* Ti5NbN6 in C2/m, -1.5% biaxial strain in the (001) plane: PBEsol longest Nb–X distance (X = first-shell neighbor) 2.164 Å, strain perpendicular to the (001) plane 0.967 %
* TiWO5 in I4mm, at 20 GPa: PBEsol volume per atom 14.1 Å^3/atom
* EuNiF4 in Cmc21, No. 36: PBE+U net spin moment 0.00 μ_B/atom
* Co3Ni4Fe in P2/m, No. 10: SevenNet-0 (machine-learned potential) volume per atom 10.9 Å^3/atom
* spinel CoNi2S4 in Fd-3m, No. 227: PET-OMAD-S (machine-learned potential) volume per atom 14.1 Å^3/atom
* hafnium titanate in P4/nbm, No. 125, -0.8% biaxial strain in the (001) plane: PBEsol (remark: doubtful) hole effective mass (harmonic mean over directions) 2.696 mₑ
* WSTe in P-6m2, -2.4% biaxial strain in the (0001) plane: PBE+D3(BJ) cell parameter a 3.232 Å, unit-cell parameter c 13.09 Å, density 9.637 g/cc, mean NN distance 2.559 Å, distance from tellurium to the closest atom in its first coordination shell 2.693 Å, longest Te–X distance (X = first-shell neighbor) 2.693 Å
* PtNi3Si4 in Pmc21, No. 26, +3% biaxial strain in the (001) plane, other dimensions held: PBE (remark: doubtful) elastic strain energy 23.84 meV/atom
* MnO2 in Pnnm: PBE+D3(BJ) (remark: not the ground state) largest atomic spin magnetic moment 2.728 μ_B, total energy with respect to the Pnma structure -1.99 meV/atom; vs experiment: MnO2 (rutile, P42/mnm): ordered moment = 2.34 μB (for Mn, neutron scattering)
* trigonal Se in P3221, -0.75% uniaxial strain along [11-20]: GLLB-SC effective mass of electrons 0.23 mₑ
* SnZnSe2 in P-6m2, No. 187: LDA calculated minimum direct band gap 0.492 eV
* NaLiAl2Se4 in C2221: optB88-vdW effective mass of electrons 0.26 mₑ
* HgZn4S5 in R3m, No. 160, -1% uniaxial strain along [1-100]: Stillinger-Weber (force field) elastic strain energy 0.428 meV/atom, uniaxial tensile stress (negative in compression) -0.627 GPa
* pyrochlore Y2Hf2O7 in Fd-3m: PBE volume per atom 13.2 Å^3/atom
* infinite-layer CaCoO2 in P4/mmm, No. 123: BLYP+U net spin moment 0.65 μ_B/atom
* Al4P3Sb in Amm2, No. 38: PBE calculated minimum direct band gap 0.564 eV
* GaSbTe3 in Cc, No. 9: PET-OMAD-S (machine-learned potential) GH 12.06 GPa, modulus of elasticity (Hill average) 30.47 GPa, Poisson's ratio (Hill) 0.264, longitudinal acoustic velocity (polycrystalline average) 2.522 km s⁻¹, aggregate shear-wave velocity VS 1.429 km s⁻¹, θD from elastic constants 148.6 K
* diindium trioxide in C2/m, No. 12: PBEsol volume per atom 13.2 Å^3/atom; vs experiment: In2O3 (R-3c): volume = 12.61 Å³/atom (diffraction)
* GaAl2BN4 in I-4, No. 82: PBE0@PBE calculated band gap 4.98 eV
* CuNi4AlSe8 in F-43m, No. 216: PBEsol volume per atom 18.2 Å^3/atom
* Li2ScTaSe4 in P2/m, No. 10: PBE E_form -1.20 eV atom⁻¹
* CoCuGeSi in Pmc21, +1.2% uniaxial strain along [010]: PBEsol longest Ge–X distance (X = first-shell neighbor) 2.720 Å, ⟨ε⊥⟩ -0.347 %
* Si2GeO6 in C2, No. 5, +2.4% biaxial strain in the (001) plane: vdW-DF-C09 effective mass of electrons 0.63 mₑ
* YAlTaNbO8 in P2, No. 3, -1% uniaxial strain along [010]: PBE longest Y–X distance (X = first-shell neighbor) 2.317 Å, ⟨ε⊥⟩ 0.277 %
* PbSiC2 in P3m1, No. 156, -1% biaxial strain in the (10-10) plane: PBE (remark: without LO-TO splitting) highest optical phonon frequency at Γ 797 cm^-1
* Fe9Pt2Ge in Cmmm: PBE volume per atom 12.7 Å^3/atom
* L12 YPt3: r²SCAN calculated band gap 0.00 eV
* Ni2InBi in Pmn21, +2.4% uniaxial strain along [010]: PBEsol volume per atom 17.1 Å^3/atom
* zirconium(III) chloride in P63/mcm, No. 193, +2% biaxial strain in the (11-20) plane, other dimensions held: PBEsol (remark: doubtful) electronic DOS in a window of about ±0.2 eV centered on the Fermi energy 0.426 states/eV per atom
* SnCd2Se2Te in Immm, No. 71: PBE volume per atom 27.0 Å^3/atom
* AgLi5AlSn in R3m, No. 160: PET-OMat-S (machine-learned potential) (remark: without LO-TO splitting) highest optical phonon frequency at Γ 364 cm^-1
* LaNiHgSi in Cmmm, No. 65, +2% biaxial strain in the (001) plane, other dimensions held: PBE electronic DOS in a window of about ±0.2 eV centered on the Fermi energy 0.705 states/eV per atom, elastic strain energy 10.39 meV/atom, half-trace of the in-plane stress tensor (compression negative) 3.756 GPa